Calculated properties

Crystal & Space group & Case & experimental value & Theory & Theoretical electronic band gap [eV] \\
\hline
AsBi & R3m & - & - & HSE06 & 0.00 \\
ordered Mg0.5Zn0.5O & R-3m & - & Mg0.5Zn0.5O (alloy, P63mc): band gap = 4.5 eV (film) & HSE06@PBE & 4.46 \\
monoclinic HfO2 & - & -2.25% (001) biaxial strain & unstrained HfO2 (monoclinic, P21/c): band gap = 6.0 eV (approximate) & BLYP & 4.32 \\
CGeOPb & P3m1 & - & - & HSE06 & 0.00 \\
anatase-type O2Zr & - & - & O2Zr (phase not stated): band gap = 5.8 eV & PBE & 4.03 \\
TiVC2 & R-3m & -3% biaxial strain in the (11-20) plane & - & PBE & 0.00 \\
SrTiO3 & P4mm & +1.6% biaxial strain in the (001) plane, other dimensions held & unstrained SrTiO3 (cubic perovskite, Pm-3m): band gap = 3.2 eV & HSE06 & 3.29 \\
O8Sr3V2 & R-3m & - & band gap = 3.75 eV (powder, UV-vis diffuse reflectance) & WC & 3.58 \\